Simulation summary

rhombohedral lanthanum yttrium oxide (LaY3O6) (#146) (+2.4% biaxial strain in the (0001) plane) was studied in DFT (PBEsol), where its calculated Eg equals 3.91 eV.

Within DFT (PBE), AlWNb (Imm2) (at 16 GPa) is found to have a volume per atom of 15.5 Å³/atom.

orthorhombic gold gallium antimonide (AuGa8Sb) (#21) was studied in PET-OMat-S (machine-learned potential) (remark: without LO-TO splitting), where its highest-frequency Γ mode without LO–TO splitting equals 173 1/cm.

Within PBE+D3(BJ), trigonal Ga8Se7S (#156) (-3.6% biaxial strain in the (0001) plane) is found to have a conduction-band effective mass of 0.53 m0.

In3Se2S (Cm) was studied in HSE06@PBE, where its calculated Eg equals 1.06 eV.

Within DFT (PBEsol), tetragonal intermetallic RuNiAl2 (#123) (+1.5% biaxial strain in the (001) plane) is found to have a volume per atom of 12.8 Å³/atom.

When NaBr (Fm-3m) is measured, the highest zone-centre phonon is 135 cm⁻¹ (film, far-infrared transmission). rock-salt sodium bromide (#225) (-1.2% biaxial strain in the (001) plane) was studied in DFT (PBEsol) (remark: without LO-TO splitting), where its highest-frequency Γ mode without LO–TO splitting equals 150 1/cm.

In experiments on unstrained MgSiO3 (enstatite, Pbca), the band gap is 8.8 eV (300 K, normal-incidence specular reflectance). Within DFT (PBE), akimotoite (MgSiO3) (R-3) (+1.5% biaxial strain in the (0001) plane) is found to have a calculated Eg of 5.47 eV.